Within r2SCAN meta-GGA, α-cesium tin iodide is found to have a unit-cell edge length a of 6.243 angstrom, a density of 4.315 g/cc, an average nearest-neighbor distance ⟨d$_{NN}$⟩ of 3.380 angstrom, a d$_{min}$(Sn–first shell) of 3.122 angstrom and a longest Sn–neighbour distance in the first coordination sphere of 3.122 angstrom. Measurements on it find a = 6.219 Å (α, cubic perovskite, high-temperature phase, stable above 426 K).
Within DFT (PBEsol), ordered Ta$_{0.5}$Nb$_{1.5}$Se$_3$ (Pm) is found to have a unit-cell edge length a of 6.507 angstrom, a b of 3.373 angstrom, a c lattice constant of 9.128 angstrom, a density of 7.963 g/cc, an average nearest-neighbor distance ⟨d$_{NN}$⟩ of 2.563 angstrom and a lattice parameter β (conventional cell) of 103.6 deg.
Within DFT (PBE), cubic perovskite RbVF$_3$ is found to have a unit-cell edge length a of 4.228 angstrom, a density of 4.248 g/cc and an average nearest-neighbor distance ⟨d$_{NN}$⟩ of 2.289 angstrom. In the lab, it shows a = 4.17 Å.
Within DFT (PBEsol), FeNi3B4 (Pm) is found to have a unit-cell edge length a of 3.905 angstrom, a b of 2.964 angstrom, a c lattice constant of 5.662 angstrom, a density of 7.337 g/cc, an average nearest-neighbor distance ⟨d$_{NN}$⟩ of 1.935 angstrom and a lattice parameter β (conventional cell) of 108.1 deg.
ordered Na$_{0.5}$Li$_{0.5}$Ge (Imm2) was studied in DFT (PBEsol), where its unit-cell edge length a equals 4.598 angstrom, its b equals 7.049 angstrom, its c lattice constant equals 6.350 angstrom, its density equals 2.826 g/cc and its average nearest-neighbor distance ⟨d$_{NN}$⟩ equals 2.571 angstrom.
Pt$_2$Ge (P6$_3$/mmc) (at 4.5 GPa) was studied in DFT (PBEsol), where its unit-cell edge length a equals 4.196 angstrom, its c lattice constant equals 5.859 angstrom, its density equals 17.21 g/cc, its average nearest-neighbor distance ⟨d$_{NN}$⟩ equals 2.558 angstrom, its d$_{min}$(Ge–first shell) equals 2.422 angstrom and its longest Ge–neighbour distance in the first coordination sphere equals 2.422 angstrom.
copper aluminum oxide (I4mm) (at 8 GPa) was studied in r²SCAN+D3(BJ), where its unit-cell edge length a equals 3.675 angstrom, its c lattice constant equals 6.577 angstrom, its density equals 4.581 g/cc, its average nearest-neighbor distance ⟨d$_{NN}$⟩ equals 1.881 angstrom and its ⟨d$_{NN}$⟩ (Al site, 4-fold coordination) equals 1.850 angstrom. As measured, CuAlO2 (delafossite, R-3m) at ambient pressure has a density of 5.06 g/cm³.
NaH (Fm-3m) was studied in DFT (PBEsol), where its unit-cell edge length a equals 4.795 angstrom, its density equals 1.446 g/cc, its average nearest-neighbor distance ⟨d$_{NN}$⟩ equals 2.397 angstrom, its d$_{min}$(H–first shell) equals 2.397 angstrom and its longest H–neighbour distance in the first coordination sphere equals 2.397 angstrom. As measured, NaH (Fm-3m) has a = 4.88 Å (rock salt, X-ray diffraction) and a density of 1.37 g/cm³ (halite type).
Within r2SCAN meta-GGA, PbCd5S2Se4 (Cm) (-1.5% uniaxial strain along [010]) is found to have a unit-cell edge length a of 19.05 angstrom, a b of 4.243 angstrom, a c lattice constant of 8.737 angstrom, a density of 5.490 g/cc, an average nearest-neighbor distance ⟨d$_{NN}$⟩ of 2.615 angstrom and a d$_{min}$(Cd–first shell) of 2.519 angstrom.
Within DFT (PBE), SiGe3O8 (Immm) is found to have a unit-cell edge length a of 5.687 angstrom, a b of 6.224 angstrom, a c lattice constant of 6.248 angstrom, a density of 5.615 g/cc and an average nearest-neighbor distance ⟨d$_{NN}$⟩ of 1.842 angstrom.
Within DFT (PBE), Mg$_2$Cd$_4$ZnS$_7$ (R-3m) (-2% biaxial strain in the (0001) plane) is found to have a unit-cell edge length a of 3.715 angstrom, a c lattice constant of 66.26 angstrom, a density of 4.958 g/cc, an average nearest-neighbor distance ⟨d$_{NN}$⟩ of 2.642 angstrom, a d$_{min}$(Cd–first shell) of 2.702 angstrom and a longest Cd–neighbour distance in the first coordination sphere of 2.723 angstrom.
Ga4SeS3 (P3m1) (+1.2% biaxial strain in the (0001) plane) was studied in PBE+D3(BJ), where its unit-cell edge length a equals 3.693 angstrom, its c lattice constant equals 15.47 angstrom, its density equals 4.124 g/cc, its average nearest-neighbor distance ⟨d$_{NN}$⟩ equals 2.399 angstrom, its d$_{min}$(S–first shell) equals 2.378 angstrom and its longest S–neighbour distance in the first coordination sphere equals 2.381 angstrom.